Calculated properties

Task: estimate the r2SCAN result for CaAl2Si2-type Cd2BaAs2.
Answer: volume 27.7 Å³ per atom

Q: What does HSE06 give for HAsO3 in P21/c?
A: The volume is 15.1 Å³ per atom.

Task: estimate the r2SCAN+rVV10 result for GaMg7 in P4/mmm.
Answer: volume 21.4 Å³ per atom

Q: What does r2SCAN give for DyPt2Si2 in P4/nmm?
A: The volume is 17.1 Å³ per atom.

Q: What does r2SCAN+rVV10 give for Sn4PbTe5 in I4/mmm?
A: The volume is 32.5 Å³ per atom.

Q: What does HSE06 give for W2InNaO8 in P2/c?
A: The volume is 12.4 Å³ per atom.
In the lab, it shows a volume of 12.27 Å³/atom (diffraction).

Task: estimate the PBEsol result for CuZr2Sb3 in P-4m2.
Answer: volume 21.4 Å³ per atom
As measured, CuZr2Sb3 (P-4m2) has a volume of 22.51 Å³/atom (diffraction).

Q: What does r2SCAN give for La3Sb5O12 in I-43m?
A: The volume is 17.5 Å³ per atom.